Calculations on Y3Al5O12 garnet (geometry: r2SCAN) with G0W0 from HSE06 yield a computed minimum direct energy gap of 7.83 eV. As measured, it has an optical gap of 6.2 eV (garnet, approximate, ultraviolet absorption).

With B3LYP, we obtain for the cobalt phosphide CoP2 in P21/c, no. 14 a computed minimum direct energy gap of 1.05 eV. In the lab, CoP2 (P21/c) shows a band gap of 0.34 eV (powder, temperature dependence of resistivity).

Calculations on SrMg3SiN4 in I41/a, no. 88 with HSE06 yield a computed minimum direct energy gap of 4.15 eV.

Calculations on zircon GdVO4 with B3LYP yield a computed minimum direct energy gap of 4.82 eV.

With vdW-DF-cx, we obtain for KOH in P21/c, no. 14 a computed minimum direct energy gap of 4.06 eV.

Calculations on tetragonal BaMoO4 (geometry: r2SCAN) with an optimally tuned hybrid with spin-orbit coupling yield a computed minimum direct energy gap of 6.62 eV. As measured, BaMoO4 (I41/a) has an optical gap of 4.47 eV (scheelite, powder, ball-milled 30 min at 850 rpm, crystallite size 27 nm, UV-Vis absorption).

With HSE06, we obtain for the barium boride BaB6 in Pm-3m, no. 221 a computed minimum direct energy gap of 0.40 eV.

Calculations on β-NaFeO2-type LiInS2 (geometry: r2SCAN) with HSE06 with spin-orbit coupling yield a computed minimum direct energy gap of 3.29 eV. Measurements on it find a band gap of 3.56 eV (298 K).

With B3LYP, we obtain for ReCl3 in R-3m (remark: it relaxed far from the starting structure) a computed minimum direct energy gap of 2.31 eV.

Calculations on the holmium nickel antimonide HoNiSb in F-43m, no. 216 (geometry: r2SCAN) with B3LYP (remark: 4f levels left out) yield a computed minimum direct energy gap of 1.92 eV.

With vdW-DF3-opt2, we obtain for cubic ZrO2 in Fm-3m a computed minimum direct energy gap of 3.75 eV. When ZrO2 (monoclinic, P21/c) is measured, the smallest direct gap is 5.3 eV (electron energy loss spectroscopy).

Calculations on the barium mercury sulfide Ba2HgS5 in Pnma, no. 62 (after r2SCAN+rVV10 structural relaxation) with G0W0 from r2SCAN, plus r2SCAN's shift by spin-orbit coupling yield a computed minimum direct energy gap of 3.25 eV.

Calculations on 3R-ZrCl2 in R3m with HSE06+D3 yield a computed minimum direct energy gap of 2.09 eV.

Calculations on Sr2(VO)3(SeO3)5 in Pnma, no. 62 (using the r2SCAN+U-optimized structure) with r2SCANh yield a computed minimum direct energy gap of 3.24 eV.

Calculations on LiBaB9O15 in R-3c, no. 167 with PBE0 yield a computed minimum direct energy gap of 8.17 eV.

With PBE0, we obtain for the cesium antimonide Cs2Sb in Pnma, no. 62 a computed minimum direct energy gap of 1.36 eV.

With r2SCANh, we obtain for Tl3AsSe3 in R3m, no. 160 (after r2SCAN+rVV10 structural relaxation) a computed minimum direct energy gap of 1.19 eV. When it is measured, the band gap is 1.3 eV.

With B3LYP, we obtain for stephanite (Ag5SbS4) (geometry: r2SCAN) (remark: it relaxed far from the starting structure) a computed minimum direct energy gap of 1.92 eV. In experiments on Ag5SbS4 (Cmc21), the band gap is 1.62 eV (stephanite, powder, diffuse reflectance spectroscopy).

Calculations on fergusonite LaNbO4 in C2/c, no. 15 with r2SCAN+rVV10 yield a computed minimum direct energy gap of 4.36 eV. In the lab, LaNbO4 (C2/c) shows a band gap of 4.35 eV (monoclinic fergusonite, powder, UV-vis diffuse reflectance).

With r2SCAN with spin-orbit coupling, we obtain for CsCl-type CsI in Pm-3m (on the r2SCAN+rVV10 structure) a computed minimum direct energy gap of 4.35 eV. Experimentally, CsI (Pm-3m) has a band gap of 6.4 eV (host lattice of activated phosphor).

With HSEsol, we obtain for C40 CrSi2 a computed minimum direct energy gap of 1.60 eV. Experimentally, it has a smallest direct gap of 0.67 eV (optical absorption).

Calculations on the indium vanadium oxide InVO4 in Cmcm, no. 63 (geometry: r2SCAN) with DD-RSH-CAM with spin-orbit coupling yield a computed minimum direct energy gap of 6.37 eV.

With PBE0, we obtain for (NH4)6Sb4(SO4)3F12 in P3, no. 143 (remark: it relaxed far from the starting structure) a computed minimum direct energy gap of 6.32 eV.

Calculations on the sodium magnesium fluoride NaMgF3 in Pnma, no. 62 with HSEsol yield a computed minimum direct energy gap of 9.35 eV.

Calculations on orthorhombic V2O5 in Pmmn, no. 59 (after r2SCAN+rVV10 structural relaxation) with r2SCAN0 yield a computed minimum direct energy gap of 4.65 eV. Experimentally, it has a smallest direct gap of 2.3 eV (powder, diffuse reflectance).

Calculations on uvarovite garnet Ca3Cr2Si3O12 with rVV10 yield a computed minimum direct energy gap of 2.37 eV.

Calculations on Li2MoO3(TeO3) in P21/c, no. 14 with B3LYP yield a computed minimum direct energy gap of 4.74 eV.

Calculations on Pb2VO2(SeO3)2Cl in P21, no. 4 with PBE0 yield a computed minimum direct energy gap of 3.61 eV.

With SCAN, we obtain for cotunnite-type CaH2 in Pnma a computed minimum direct energy gap of 4.21 eV.

Calculations on CaGeO3 perovskite in Pnma, no. 62 with optB86b-vdW yield a computed minimum direct energy gap of 2.37 eV.

With rVV10, we obtain for half-Heusler TiNiSn a computed minimum direct energy gap of 1.18 eV.

Calculations on skutterudite CoAs3 in Im-3, no. 204 (geometry: r2SCAN) with mTASK yield a computed minimum direct energy gap of 0.31 eV. In experiments on it, the band gap is 0.18 eV (skutterudite, polycrystal, hot-pressed, thermal gap from resistivity).